AsCoO2S in Pmm2, at 4.5 GPa by rev-vdW-DF2 → lattice parameter a 3.388 Å, lattice parameter b 4.108 Å, c lattice constant 4.682 Å, crystal density 5.044 g/cm3, mean nearest-neighbor separation 1.973 Å, mean distance between the arsenic site and the 8 closest atoms 2.565 Å
NiSb3 in Im-3 by PBEsol → crystal density 7.445 g/cm3, mean nearest-neighbor separation 2.547 Å, lattice parameter a 9.112 Å, mean distance between the nickel site and the 6 closest atoms 2.547 Å
Bi3SbS3Te3 in R3m by PBE+D3(BJ) (remark: doubtful: the k-points may have missed a band edge, or a crossing of bands) → computed minimum direct band gap 0.501 eV
ZnMgSe2 in R-3m, at 1.5 GPa by SCAN → volume per atom 19.2 Å³ per atom
WP2 in C2/m by PET-OMAD-S (machine-learned potential) → volume per atom 14.5 Å³ per atom [measured: volume = 14.60 Å³/atom (diffraction)]
SnZnAg2H8 in P3m1 by PBE → computed band-gap energy 0.00 eV
ScYB2S6 in R-3 by PBEsol → harmonic mean of the directional hole effective masses 0.586 m0
ZnSnS2 in P-6m2, at 0.5 GPa by rev-vdW-DF2 → volume per atom 26.6 Å³ per atom